Simulation summary

Crystal, Space group, Method, Remark, Formation energy [eV/atom], measured
orthorhombic NbVNi₈, Pmmm, SevenNet-l3i5 (machine-learned potential), -, -0.12, -
CaNiN, P42/mmc, DFT (LDA), -, -0.92, -
triclinic Ag₂ZnBr₂I₂, P1, hybrid DFT (HSE06), -, -0.72, -
CI2OS, P21/c, r2SCAN+D3(BJ), -, -0.36, -
hexagonal ordered Zr₁.₅Ti₁.₅Ga, P-6m2, r2SCAN-L, -, -0.25, -
Tl2CdGeS4, I-42m, DFT (r2SCAN), -, -0.57, -
tetragonal IrRhGe₄, P4/mmm, SCAN, -, -0.39, -
cubic TiAg, Fd-3m, DFT (r2SCAN), -, 0.23, "TiAg (P4/nmm): formation enthalpy -3.199 kJ/mol (powder, direct synthesis calorimetry)"
tetragonal Zn₂PbSe₄, I-42m, DFT (LDA), doubtful: it includes the strain energy of another functional's geometry, -0.38, -
trigonal IrCoPbO₆, P-31c, DFT-PBEsol, -, -0.96, -
Sc3Ni2Ag3, P-62m, DFT-PBEsol, -, -0.38, -
ZnV2O6, C2, SOGGA, doubtful: it includes the strain energy of another functional's geometry, -2.13, -